chalcopyrite MgP2Si, Cu_Mg, 1/16 substitution / r2SCAN+D3(BJ) / calculated widest band gap in the vicinity of the Fermi level 1.098 eV / calculated E_gap (HOMO-LUMO) 0.170 eV; vs measured: undoped MgP2Si (chalcopyrite, I-42d): band gap 2.03 eV (298 K, pseudodirect, E perpendicular to c, photoconductivity)
tetragonal Co4Ga5Mn (No. 123) / PBEsol / lowest optical phonon frequency at Γ (imaginary shown as negative) 75.90 cm⁻¹
tetragonal Cr2VW (No. 123), Mo_W, 1/8 substitution / LDA (remark: doubtful: it includes the strain energy of another functional's geometry) / ΔE_sub 0.05 eV
trigonal Ga6RhSr2 (No. 164), (10-10) face, 15.6 Å slab / PBEsol / mean nearest-neighbour (NN) spacing 2.686 Å / z_max − z_min of the slab's atomic positions 14.17 Å / smallest interatomic separation 2.500 Å
trigonal Ag2Au3In4 (No. 156), Ag_Au⁰ (next to 1 Ag and 7 In), 36-atom supercell / optB88-vdW / density of states within about 0.4 eV of the Fermi energy 0.356 states/eV per atom
rhombohedral AsSn (No. 160), ultrathin sheet, 2L / rMS-RPBEl / electron affinity (EA) 4.16 eV
TiMo7 (P4/mmm), neutral Mo vacancy (site 3 of 4), 32-atom cell, Mo-rich / r2SCAN+SOC (remark: doubtful: it includes the strain energy of another functional's geometry) / energy of formation 3.97 eV
V2SiO5 (I41/amd), Zr substituting for V, 1 in 8 / r²SCAN / a-axis lattice constant 5.414 Å / cell length c 12.51 Å / average distance from the dopant site to its 6 nearest neighbors 2.093 Å / volumetric strain based on volume per atom 2.684 %
SrCa3Ge2 (Pmc21), (110) surface, 8.5 Å film / WC (remark: doubtful: it includes the strain energy of another functional's geometry) / specific surface energy 0.89 J/m^2
orthorhombic ordered Na2AgP0.5Sb0.5 (No. 38), v_P⁰, relative to the pure elements, supercell of 32 atoms / MACE-MPA-0 (machine-learned potential) / energy of formation 1.42 eV
rhombohedral B5N3P2 (No. 160) / GW (G0W0@HSE06) / calculated widest band gap in the vicinity of the Fermi level 1.150 eV / calculated E_gap (HOMO-LUMO) 1.150 eV
alpha-AgAlO2, Co_Ag, 1/7 substitution / HSEsol / calculated widest band gap in the vicinity of the Fermi level 1.964 eV / calculated E_gap (HOMO-LUMO) 1.964 eV / net magnetic moment of the simulation cell (spin only) 2 μ_B / maximum local spin moment 2.084 μ_B; vs measured: undoped AgAlO2 (R-3m): optical gap 3.6 eV (powder, diffuse reflectance)
rhombohedral Au2CaMg (No. 166), (11-20) face, 4.7 Å slab / r2SCAN+SOC / density of states within about 0.2 eV of the Fermi energy 0.455 states/eV per atom
CaF2-type Al2Pt, As_Pt, 1/16 substitution / HSE06 / density of states within about 0.4 eV of the Fermi energy 0.311 states/eV per atom
ZrNi2Sn (P63/mmc), (10-10) surface, 3.7 Å film / r2SCAN+rVV10 / density of states within about 0.2 eV of the Fermi energy 0.707 states/eV per atom
Hf2TiTaN (P4/mmm), neutral Hf-on-Ta antisite, 30-atom cell, from the pure elements / HSE06 (remark: doubtful: it includes the strain energy of another functional's geometry) / energy of formation 0.16 eV
Sc2GeO5 (I41/amd) / PBEsol / calculated Eg 2.66 eV
monoclinic AuCa2Ge2 (No. 12), (010) face, 8.9 Å slab / r2SCAN+SOC / calculated Eg 0.00 eV
Fr2MoCl6 (Fm-3m), neutral Cl vacancy, 36-atom cell / PBEsol / density of states within about 0.4 eV of the Fermi energy 0.445 states/eV per atom / near-EF spin polarization 99.93 % / net magnetic moment of the simulation cell (spin only) 9 μ_B / maximum local spin moment 1.600 μ_B
tetragonal Ni4Pd4Rh (No. 139) / PBEsol / total magnetic moment per atom 0.60 μB per atom
monoclinic ordered Hf0.25Zr0.5Ti0.25Te2 (No. 10), Sb_Te (next to 1 Ti and 2 Zr), 1/16 substitution / r2SCAN+D3(BJ) / density of states within about 0.4 eV of the Fermi energy 0.293 states/eV per atom
trigonal AlLa2Pd6 (No. 164), (10-10) face, 5.0 Å slab / HSE12s / workfunction 3.56 eV
cubic MgNY3 (No. 221), Y_i⁰, relative to the pure elements, supercell of 40 atoms / HSE06 (remark: doubtful: it includes the strain energy of another functional's geometry) / energy of formation 4.66 eV
Ti (C2/m), Hf substituting for Ti (site 1 of 2), 1 in 36 / r2SCAN+SOC / density of states within about 0.4 eV of the Fermi energy 1.265 states/eV per atom